| compound | space group | system | functional | remark | volume [Å³/atom] | experiment |
|---|---|---|---|---|---|---|
| wurtzite-derived Zn2PN3 | - | under biaxial strain of -1% in the (010) plane | GGA-PBEsol | - | 10.3 | - |
| Al2PSb | Pmc21 | uniaxially strained by -1.2% along [001] | LDA | - | 23.9 | - |
| CuAgGa2Br8 | C2 | at a pressure of 6 GPa | r²SCAN+D3(BJ) | - | 24.1 | - |
| Ga2Al3As5 | Cm | at a pressure of 4 GPa | LDA | - | 21.2 | - |
| Co4FeNi3 | Im-3m | - | HSE | - | 11.6 | - |
| GeRu2O6 | P-31m | - | LDA | doubtful | 9.6 | - |
| GaBAsSb | P3m1 | - | HISS | - | 20.3 | - |
| PbSi2CGe2 | P3m1 | +1% biaxial strain in the (11-20) plane | PET-OMat-S (machine-learned potential) | - | 21.3 | - |
| BaIn4Bi2 | C2/m | - | HSEsol+SOC | - | 30.3 | - |
| CaHgO2 | P63/mmc | - | MACE-MPA-0 (machine-learned potential) | - | 18.0 | - |
| AlB2-type HfB2 | P6/mmm | - | PET-OMAD-S (machine-learned potential) | - | 9.8 | volume = 9.90 Å³/atom (diffraction) |
| TaRu | Pnma | - | r²SCAN | - | 16.0 | TaRu (P4/mmm): volume = 15.96 Å³/atom (diffraction) |
| Sn2Cd2Se3Te | Pm | - | r²SCAN | - | 32.3 | - |
| WMoPt2 | Pmmm | - | rev-vdW-DF2 | - | 15.2 | - |
| HfZr3P2 | I4mm | - | GGA-PBEsol | - | 17.7 | - |
| PbBi2SnO6 | R3 | - | r²SCAN | - | 15.7 | - |
| BaSn2 | P63/mmc | - | MACE-MPA-0 (machine-learned potential) | - | 36.0 | BaSn2 (P-3m1): volume = 34.65 Å³/atom (293 K, diffraction) |
| MoRuCu | I4mm | - | GGA-PBEsol | - | 13.5 | - |
| ScSb3Se2Te4 | Pm | - | SevenNet-0+D3(BJ) (machine-learned potential) | - | 29.2 | - |
| AuInTe2 | R3m | - | GGA-PBEsol | - | 32.7 | - |
| ZrMo2O8 | Pmn21 | +1% uniaxial strain along [001] | r²SCAN+SOC | - | 18.2 | unstrained ZrMo2O8 (Pmn21): volume = 17.87 Å³/atom (diffraction) |
| DyPtSi3 | I4mm | - | MACE-MPA-0 (machine-learned potential) | - | 17.5 | - |
| γ-GaSe | R3m | - | MACE-MPA-0+D3(BJ) (machine-learned potential) | - | 24.6 | GaSe (P63/mmc): volume = 24.24 Å³/atom (diffraction) |
| YInS2 | R-3m | - | LDA | - | 23.6 | - |
| Ba4N2HI | R-3m | - | vdW-DF3-opt2 | - | 27.4 | - |
| Ti3TaIn2 | P4/mmm | at 10 GPa | GGA-PBEsol | - | 16.8 | - |
| Hf3TiPb2 | Fmm2 | - | PET-OMat-S (machine-learned potential) | - | 22.7 | - |
| Cd4ZnS3Te2 | R3m | - | LDA | - | 26.6 | - |
| BaTiMnAs2O | Pmmm | - | HSE | doubtful | 19.9 | - |
| Cu4ZrS4 | I-42m | - | r²SCAN | - | 18.4 | - |
| In2Al2N3P | Cm | - | r²SCAN+D3(BJ)-ATM | - | 15.0 | - |
| CsAgSe | P4/nmm | - | SG4 | - | 29.4 | - |